r2SCAN gives ordered Ba1.5Sr0.5ZnBiSb in Pm, monoclinic a volumetric mass density of 5.899 g cm⁻³, an average nearest-neighbor distance of 3.025 Å, a lattice parameter a of 8.582 Å, a unit cell dimension b of 4.693 Å, a lattice parameter c of 9.029 Å and a conventional-cell β of 90.45 deg.

PBEsol predicts that H2In2Sr in P-3m1, trigonal has a volumetric mass density of 5.657 g cm⁻³, an average nearest-neighbor distance of 2.065 Å, a lattice parameter a of 4.775 Å, a lattice parameter c of 4.747 Å and an avg. 1NN shell distance (In site) of 1.889 Å.

r2SCAN predicts that Ni2Si2Y in I4/mmm, tetragonal has a volumetric mass density of 5.892 g cm⁻³, an average nearest-neighbor distance of 2.439 Å, a lattice parameter a of 3.949 Å, a lattice parameter c of 9.488 Å and a mean distance between the nickel site and the 4 closest atoms of 2.287 Å. Experiment gives it a = 3.959, c = 9.55 Å (diffraction).

r2SCAN gives ordered MgSn0.5Ge0.5O3 in R3, rhombohedral a volumetric mass density of 5.333 g cm⁻³, an average nearest-neighbor distance of 1.950 Å, a lattice parameter a of 5.115 Å, a lattice parameter c of 13.85 Å, an average distance d_avg from Ge to the 6 nearest atoms of 1.921 Å and an average distance d_avg from Sn to the 6 nearest atoms of 2.068 Å.

r2SCAN gives Mo2PtRh in I4/mmm, tetragonal a volumetric mass density of 13.74 g cm⁻³, an average nearest-neighbor distance of 2.713 Å, a lattice parameter a of 3.836 Å, a lattice parameter c of 8.048 Å and a mean distance between the platinum site and the 12 closest atoms of 2.757 Å.

r2SCAN predicts that CdIr5 in P4/mmm, tetragonal has a volumetric mass density of 19.84 g cm⁻³, an average nearest-neighbor distance of 2.691 Å, a lattice parameter a of 2.749 Å, a lattice parameter c of 11.89 Å and a mean distance between the iridium site and the 12 closest atoms of 2.748 Å.

HSE06 predicts that AuK5Sb2 in R-3m, rhombohedral has a volumetric mass density of 3.538 g cm⁻³, an average nearest-neighbor distance of 3.242 Å, a lattice parameter a of 5.976 Å, a lattice parameter c of 28.95 Å and an avg. 1NN shell distance (Sb site) of 2.649 Å.

r2SCAN predicts that Ga3NiPt2Zr3 in P-62m, hexagonal has a volumetric mass density of 10.16 g cm⁻³, an average nearest-neighbor distance of 2.630 Å, a lattice parameter a of 7.065 Å, a lattice parameter c of 3.523 Å and a mean distance between the zirconium site and the 13 closest atoms of 3.014 Å.

r2SCAN predicts that Zr2GaAl3 in R-3m has a volumetric mass density of 5.315 g cm⁻³, an average nearest-neighbor distance of 2.786 Å, a lattice parameter a of 5.291 Å, a lattice parameter c of 12.88 Å and a mean distance between the zirconium site and the 16 closest atoms of 3.130 Å.

r2SCAN gives Mg2S5Sn3 in R-3m, rhombohedral a volumetric mass density of 4.293 g cm⁻³, an average nearest-neighbor distance of 2.769 Å, a lattice parameter a of 3.921 Å, a lattice parameter c of 49.25 Å and a mean distance between the tin site and the 6 closest atoms of 2.880 Å.

r2SCAN gives Fe2MgPSi in I4mm, tetragonal a volumetric mass density of 4.923 g cm⁻³, an average nearest-neighbor distance of 2.331 Å, a lattice parameter a of 3.808 Å, a lattice parameter c of 9.075 Å and a mean distance between the magnesium site and the 18 closest atoms of 2.995 Å.

r2SCAN predicts that Li3N in Pm-3m (-1% uniaxial strain along [001]) has a volumetric mass density of 1.010 g cm⁻³, an average nearest-neighbor distance of 1.924 Å, a shortest bond length from N to its first coordination sphere of 1.914 Å, a maximum first-shell N–neighbour separation r_max of 1.935 Å and an average lateral strain of 0.095 %. When unstrained Li3N (P6/mmm) is measured, the density is 1.27 g/cm³.

r2SCAN gives AgCaSi3 in I4mm, tetragonal a volumetric mass density of 4.123 g cm⁻³, an average nearest-neighbor distance of 2.630 Å, a lattice parameter a of 4.275 Å, a lattice parameter c of 10.23 Å and a mean distance between the silver site and the 5 closest atoms of 2.539 Å.

r2SCAN predicts that LuN4Sc3 in P-6m2, hexagonal has a volumetric mass density of 5.390 g cm⁻³, an average nearest-neighbor distance of 2.181 Å, a lattice parameter a of 3.778 Å, a lattice parameter c of 9.117 Å and a mean distance between the lutetium site and the 5 closest atoms of 2.245 Å.

HSE06 gives Cs2Se3Sn in Cmcm, orthorhombic a volumetric mass density of 4.413 g cm⁻³, an average nearest-neighbor distance of 2.951 Å, a lattice parameter a of 13.43 Å, a unit cell dimension b of 9.573 Å, a lattice parameter c of 7.275 Å and a mean distance between the tin site and the 5 closest atoms of 2.634 Å.

r2SCAN gives ordered In0.75Ga0.25N in P-43m, cubic a volumetric mass density of 6.756 g cm⁻³, an average nearest-neighbor distance of 2.044 Å, a lattice parameter a of 4.871 Å and a mean distance between the gallium site and the 4 closest atoms of 1.977 Å.

r2SCAN predicts that AuZr in P4/mmm, tetragonal (remark: doubtful: two programs disagree under PBEsol) has a volumetric mass density of 12.24 g cm⁻³.

r2SCAN predicts that Ag2AsO6P in P-1, triclinic has a volumetric mass density of 5.757 g cm⁻³, an average nearest-neighbor distance of 1.770 Å, a lattice parameter a of 5.997 Å, a unit cell dimension b of 6.618 Å, a lattice parameter c of 6.669 Å and a mean distance between the phosphorus site and the 4 closest atoms of 1.688 Å.

r2SCAN predicts that InGa2N2Sb in Cm has a volumetric mass density of 5.848 g cm⁻³, an average nearest-neighbor distance of 2.104 Å, a lattice parameter a of 16.12 Å, a unit cell dimension b of 3.266 Å, a lattice parameter c of 8.780 Å and a conventional-cell β of 96.93 deg.

r2SCAN+rVV10 gives Hf4S5Te3 in P3m1 a volumetric mass density of 6.814 g cm⁻³, an average nearest-neighbor distance of 2.655 Å, a lattice parameter a of 3.739 Å, a lattice parameter c of 25.30 Å and an avg. 1NN shell distance (Hf site) of 2.640 Å.

r2SCAN predicts that B4W3Zr in Pmm2, orthorhombic has a volumetric mass density of 12.92 g cm⁻³, an average nearest-neighbor distance of 2.102 Å, a lattice parameter a of 3.120 Å, a unit cell dimension b of 3.226 Å, a lattice parameter c of 8.759 Å and a mean distance between the zirconium site and the 7 closest atoms of 2.485 Å.

r2SCAN predicts that FeInMn2 in F-43m, cubic (remark: not the ground state) has a volumetric mass density of 7.442 g cm⁻³, an average nearest-neighbor distance of 2.729 Å, a lattice parameter a of 6.303 Å and a mean distance between the iron site and the 8 closest atoms of 2.729 Å.

r2SCAN gives MnBeGeSiAs4 in I-4 a volumetric mass density of 4.537 g cm⁻³, an average nearest-neighbor distance of 2.349 Å, a lattice parameter a of 5.548 Å, a lattice parameter c of 11.04 Å, an average distance d_avg from Be to the 4 nearest atoms of 2.298 Å and an average distance d_avg from Mn to the 4 nearest atoms of 2.489 Å.

r2SCAN gives NiTiV3Zn in I4/mmm, tetragonal a volumetric mass density of 6.749 g cm⁻³, an average nearest-neighbor distance of 2.562 Å, a lattice parameter a of 3.631 Å, a lattice parameter c of 24.25 Å, an average distance d_avg from Ti to the 12 nearest atoms of 2.653 Å and an average distance d_avg from V to the 12 nearest atoms of 2.689 Å.

r2SCAN predicts that GeHfNbTi in P4mm, tetragonal has a volumetric mass density of 9.200 g cm⁻³, an average nearest-neighbor distance of 2.822 Å, a lattice parameter a of 3.427 Å, a lattice parameter c of 6.024 Å and a mean distance between the germanium site and the 14 closest atoms of 3.026 Å.

r2SCAN predicts that C2MoTa in P-6, hexagonal has a volumetric mass density of 10.85 g cm⁻³, an average nearest-neighbor distance of 2.109 Å, a lattice parameter a of 5.241 Å, a lattice parameter c of 5.809 Å and a mean distance between the molybdenum site and the 6 closest atoms of 2.156 Å.

r2SCAN gives Au2PdSn in R3m, rhombohedral a volumetric mass density of 12.81 g cm⁻³, an average nearest-neighbor distance of 2.701 Å, a lattice parameter a of 4.498 Å, a lattice parameter c of 13.74 Å and a mean distance between the palladium site and the 7 closest atoms of 2.734 Å.

PBEsol gives AuFeNi in I4mm, tetragonal a volumetric mass density of 13.24 g cm⁻³, an average nearest-neighbor distance of 2.519 Å, a lattice parameter a of 2.689 Å, a lattice parameter c of 10.80 Å and a mean distance between the gold site and the 12 closest atoms of 2.708 Å.

HSE06+D3 predicts that AlTe in P-3m1, trigonal has a volumetric mass density of 4.032 g cm⁻³, an average nearest-neighbor distance of 2.607 Å, a lattice parameter a of 4.089 Å, a lattice parameter c of 8.792 Å and an avg. 1NN shell distance (Al site) of 2.544 Å.

r2SCAN gives RbAgGe2 in P4/mmm a volumetric mass density of 2.902 g cm⁻³, an average nearest-neighbor distance of 2.651 Å, a lattice parameter a of 5.255 Å, a lattice parameter c of 7.017 Å and an avg. 1NN shell distance (Ge site) of 2.151 Å.

r2SCAN predicts that CdLiP in P6_3mc, hexagonal has a volumetric mass density of 4.407 g cm⁻³, an average nearest-neighbor distance of 2.572 Å, a lattice parameter a of 4.245 Å, a lattice parameter c of 7.259 Å and a mean distance between the cadmium site and the 10 closest atoms of 2.888 Å.

r2SCAN predicts that CoGaSn in F-43m, cubic has a volumetric mass density of 8.087 g cm⁻³, an average nearest-neighbor distance of 2.546 Å, a lattice parameter a of 5.879 Å and a mean distance between the cobalt site and the 8 closest atoms of 2.546 Å.